Na₃Mn₂BiO₆ (space group C2) (+2.25% (001) biaxial strain) was studied in EV93, where its magnetic moment equals 0.00 μB/atom. Within EAM (force field), Ti₃Mo₄ (space group I4/mmm) is found to have a bulk modulus B of 186 GPa. Within r2SCAN meta-GGA, SrCu₂SiSe₄ (space group I222) is found to have a ΔE_f of -0.85 eV/atom. Within MACE-MPA-0 (machine-learned potential), LuAlB₂O₆ (space group R-3) (+1.6% (0001) biaxial strain) is found to have a strain energy of 6.567 meV atom⁻¹ and an average of the two in-plane principal stresses (tension taken as positive) of 6.756 GPa. ZrNbSi2Bi2 (space group P4mm) (-1.2% uniaxial strain along [001]) was studied in PBEsol+DMFT, where its largest screened d-shell local moment in the paramagnetic phase equals 0.081 Bohr magnetons, its max. d-shell μ_inst equals 1.740 Bohr magnetons and its quasiparticle mass enhancement equals 1.040. Ba₂InTe₄ (space group P2₁/m) (+2% (001) biaxial strain) was studied in r2SCAN meta-GGA, where its electronic density of states near the Fermi level (within about 0.4 eV) equals 0.092 states/eV per atom, its strain energy equals 4.665 meV atom⁻¹ and its average of the two in-plane principal stresses (tension taken as positive) equals 0.989 GPa. TaW₈ (space group I4/mmm) was studied in MACE-MPA-0 (machine-learned potential), where its C44 equals 130.9 GPa, its ν_H equals 0.323, its longitudinal sound velocity v_l (polycrystalline) equals 5.426 km/s, its isotropic aggregate V_S equals 2.773 km/s and its Debye temperature Θ_D from the average sound velocity equals 365.1 K. When unstrained S (R-3) is measured, the volume is 23.56 Å³/atom (183 K, diffraction). cyclohexasulfur (S) (-2.25% (11-20) biaxial strain) was studied in r²SCAN+rVV10, where its average volume per atom equals 22.3 Å³/atom. When C7H7N5O2S (P-1) is measured, the volume is 10.99 Å³/atom (296 K, diffraction). Within rVV10, C₇H₇N₅O₂S (space group P-1) is found to have an average volume per atom of 10.4 Å³/atom. Within r2SCAN meta-GGA, Rh₄Co₆NiRu (space group P-1) is found to have a magnetic moment of 1.35 μB/atom. Within PET-OMat-S (machine-learned potential), EuPt4Ag (space group F-43m) (remark: not the ground state) is found to have a longitudinal sound velocity v_l (polycrystalline) of 3.689 km/s, an isotropic aggregate V_S of 1.811 km/s and a Debye temperature Θ_D from the average sound velocity of 228.5 K. Within PET-OMat-S+D3(BJ) (machine-learned potential), Cd₅Be₂S₆Se (space group R3m) is found to have a bulk modulus B of 62 GPa. FeV₂Si₂ (space group P4/mbm) was studied in OFR2 (remark: doubtful: it includes the strain energy of another functional's geometry), where its ΔE_f equals -0.40 eV/atom. VCu₃ (space group P6₃/mmc) was studied in MACE-MPA-0 (machine-learned potential) (remark: not the ground state), where its bulk modulus B equals 131 GPa. CsNaZnS2 (space group C2/c) (+3% uniaxial strain along [100]) was studied in HSE06 hybrid DFT, where its average volume per atom equals 26.9 Å³/atom. Co₄Ga₃Sn (space group P4/mmm) (-0.75% axial strain in the [100] direction) was studied in MS0, where its computed E_g equals 0.00 eV. Within SCAN, HfSi2O6 (space group C222) (at 5 GPa) (remark: doubtful) is found to have a direction-averaged hole mass m_h (harmonic mean) of 1.765 m₀. Within PBEsol+DMFT, VSe (space group P63/mmc) (+2.4% uniaxial strain along [1-100]) (remark: not the ground state) is found to have a largest screened d-shell local moment in the paramagnetic phase of 2.950 Bohr magnetons and a max. d-shell μ_inst of 3.098 Bohr magnetons. Within r2SCAN meta-GGA, TiPdNi₄ (space group F-43m) (-2.4% axial strain in the [001] direction) is found to have an electronic density of states near the Fermi level (within about 0.2 eV) of 0.951 states/eV per atom, a strain energy of 5.547 meV atom⁻¹ and a uniaxial stress σ (positive in tension) of -6.081 GPa. Within SevenNet-l3i5 (machine-learned potential), LiAlHf₂O₆ (space group Pmm2) is found to have a ΔE_f of -2.90 eV/atom. Within HSE06 hybrid DFT, Pt₄Ni (space group I4/mmm) (remark: doubtful: it includes the strain energy of another functional's geometry) is found to have a ΔE_f of -0.18 eV/atom. Experiment gives unstrained BaIn2O4 (P21/c) a volume of 14.68 Å³/atom (diffraction). Within r2SCAN meta-GGA, BaIn2O4 (space group P21/m) (-0.8% biaxial strain in the (100) plane) is found to have an average volume per atom of 15.6 Å³/atom. In experiments on C2H4O2SSe (Pc), a = 5.62, b = 5.429 Å (single crystal, 173 K, single-crystal X-ray diffraction, on the paper's own axes). C₂H₄O₂SSe (space group Pc) (-1% axial strain in the [010] direction) was studied in HSE06+D3, where its lattice constant a equals 5.701 Å, its length of lattice vector b equals 5.355 Å, its lattice parameter c equals 8.879 Å, its mass density equals 2.389 g/cm^3, its average distance from each atom to its closest neighbor equals 1.278 Å and its shortest O–neighbor distance in the first coordination shell equals 1.432 Å. Within r2SCAN meta-GGA, NbRuCoAl (space group F-43m) is found to have a ΔE_f of -0.55 eV/atom. Within HSE06 hybrid DFT, GePtO₄ (space group I4₁md) is found to have a computed E_g of 2.80 eV. Within r2SCAN meta-GGA, Hf₂MoSiC₄ (space group P3m1) (P3m1 configuration, 20% heteroatomic pairs) is found to have a lattice constant a of 3.369 Å, a lattice parameter c of 11.16 Å, a mass density of 8.011 g/cm^3 and an average distance from each atom to its closest neighbor of 2.006 Å. Ti₃MoSi₄ (space group Pmmm) was studied in PET-MAD-S 1.6 (machine-learned potential), where its ΔE_f equals -0.41 eV/atom. NaBeSb (space group P4/nmm) was studied in HSE06 hybrid DFT, where its ΔE_f equals -0.23 eV/atom. Within DFT-LDA, ZrScZn₄ (space group P6₃mc) is found to have an electronic density of states near the Fermi level (within about 0.4 eV) of 0.978 states/eV per atom. Within rMS-RPBEl, AuZn₈ (space group I4/mmm) is found to have an electronic density of states near the Fermi level (within about 0.2 eV) of 0.313 states/eV per atom. Within r²SCAN+rVV10, PdCo2PtGe2 (space group P3m1) is found to have an electronic density of states near the Fermi level (within about 0.2 eV) of 0.698 states/eV per atom. W₄CuAgGa₂ (space group Pm) (+3% (001) biaxial strain) was studied in r²SCAN+SOC, where its electronic density of states near the Fermi level (within about 0.2 eV) equals 0.400 states/eV per atom.